When NaLi2KI4 [#121] is calculated with PBEsol, the volume is 40.5 Å^3/atom.

We ran vdW-DF2 on YFe2Zn [#160] and found that its electronic DOS in a window of about ±0.2 eV centered on the Fermi energy is 0.660 states/eV per atom, its average v_F is 2.368 10⁵ m/s, its spin polarisation near the Fermi level is -17.60 % and its maximum spin magnetic moment on a single atom is 1.489 Bohr magnetons.

When Al2GeTe [I-42d] (+2.25% shear strain between [100] and [001]) is calculated with B3LYP+SOC, the calculated electronic band gap is 2.03 eV.

When NbIrPb [F-43m] is calculated with r2SCAN (remark: without LO-TO splitting), the highest optical phonon frequency at Γ is 180 1/cm.

When ZrCuSn [#186] (+0.5% biaxial strain in the (0001) plane) is calculated with HSE06, the calculated electronic band gap is 0.00 eV.

When Na3BiS4 [#217] is calculated with PBEsol (remark: doubtful: two programs disagree under PBEsol), the total (electronic + ionic) dielectric constant is 14.2.

When Sr3CaSe8 [P2] (+1.6% uniaxial strain along [001]) is calculated with r2SCAN, the lowest zone-centre optic mode frequency (negative when imaginary) is 53.57 1/cm.

We ran optB88-vdW on LaNaOSe [#129] (remark: without LO-TO splitting) and found that its highest optical phonon frequency at Γ is 450 1/cm.

When Fe3Ge [#225] (-2.4% uniaxial strain along [111]) is calculated with BEEF-vdW, the electronic DOS in a window of about ±0.2 eV centered on the Fermi energy is 0.851 states/eV per atom, the average v_F is 3.105 10⁵ m/s, the spin polarisation near the Fermi level is -23.62 %, the maximum spin magnetic moment on a single atom is 2.527 Bohr magnetons, the ΔE vs. the undeformed cell is 7.143 meV atom⁻¹ and the σ_uniaxial (tensile > 0) is -8.166 GPa. As measured, unstrained Fe3Ge (Pm-3m) has an ordered moment of 2.2 μB (for Fe, by magnetisation measurements).

When GaAl3PSb3 [#160] is calculated with HSE06 (remark: doubtful), the calculated direct gap E_g,dir is 0.224 eV.

When Pd5Sn [C2/m] is calculated with PET-OMat-S (machine-learned potential) (remark: without LO-TO splitting), the highest optical phonon frequency at Γ is 198 1/cm.

When Ti2AgAl3 [#65] (+0.75% biaxial strain in the (010) plane) is calculated with PET-OMat-S (machine-learned potential) (remark: without LO-TO splitting), the highest optical phonon frequency at Γ is 323 1/cm.

When Ga4Se3S [P63mc] (-2.4% biaxial strain in the (0001) plane) is calculated with HSE06+D3(BJ), the lowest zone-centre optic mode frequency (negative when imaginary) is 14.76 1/cm.

When BaPt3 [#166] is calculated with HSEsol, the electronic DOS in a window of about ±0.2 eV centered on the Fermi energy is 0.383 states/eV per atom.

When In3Ga2As2Sb3 [#160] is calculated with PET-MAD-S 1.6+D3(BJ) (machine-learned potential), the volume is 29.4 Å^3/atom.

When La3Tl3SeS2Te3 [Cm] is calculated with PBEsol (remark: doubtful), the conduction-band effective mass is 1.01 m_0.

When KMgBiBr6 [#149] is calculated with LAK (remark: doubtful), the orientationally averaged effective hole mass (harmonic average) is 4.630 m_0.

When Ga2Al2N3As [#156] (+3% biaxial strain in the (0001) plane, other dimensions held) is calculated with optB88-vdW, the electronic DOS in a window of about ±0.2 eV centered on the Fermi energy is 0.087 states/eV per atom.

We ran MACE-MPA-0 (machine-learned potential) on Rh3CuNi4 [P4/mmm] (remark: without LO-TO splitting) and found that its highest optical phonon frequency at Γ is 232 1/cm.

We ran PBEsol on RuNiCuAl2 [#107] (+2.4% uniaxial strain along [110]) and found that its electronic DOS in a window of about ±0.2 eV centered on the Fermi energy is 0.458 states/eV per atom, its isotropically averaged Drude plasma energy is 5.110 eV, its direction-averaged resistivity scaling figure of merit (ρ_0λ) is 10.33 10⁻¹⁶ Ω m², its ΔE vs. the undeformed cell is 5.443 meV atom⁻¹ and its σ_uniaxial (tensile > 0) is 5.791 GPa.

When Ag2Ga2SeTe3 [C2] is calculated with HSE06, the calculated electronic band gap is 1.21 eV.

When Au3Sb [#139] is calculated with HSE06, the E_f is 0.08 eV per atom.

When CaMnS2O8 [#12] is calculated with HSE06 (remark: without LO-TO splitting), the highest optical phonon frequency at Γ is 1268 1/cm.

When MgCoGe [#129] (+1.5% biaxial strain in the (001) plane) is calculated with PBEsol, the volume is 15.3 Å^3/atom.

When full-Heusler VRu2Si (at 5 GPa) is calculated with LDA (remark: not the ground state), the magnetization M is 0.15 Bohr magnetons per atom.

When In4NAs3 [#25] (on the lattice of In4NP3) is calculated with HSE03+SOC, the electronic DOS in a window of about ±0.2 eV centered on the Fermi energy is 0.021 states/eV per atom.

We ran PBEsol on Mo3Co2Ni [#187] (on the lattice of Mo3Ru2Ni) (remark: doubtful) and found that its magnetization M is 0.19 Bohr magnetons per atom.

When CsKMnF2Cl4 [#119] is calculated with HSE06, the volume is 27.0 Å^3/atom.

When CsPdBr3 [#12] is calculated with SevenNet-0 (machine-learned potential) (remark: doubtful: it relaxed to a cell whose proportions differ from the given one's by over 8%), the E_f is -1.07 eV per atom.

When CuZn2AlS4 [#82] is calculated with PET-OMAD-S (machine-learned potential), the bulk elastic modulus is 81 GPa.

When TiCoSi [#129] (at 15 GPa) is calculated with PBEsol, the volume is 12.1 Å^3/atom.

We ran r2SCAN on BeCd2Se3 [#156] (remark: doubtful: two programs disagree under PBEsol) and found that its c-axis phonon thermal conductivity κ_ph at room temperature is 1.898 W m⁻¹ K⁻¹.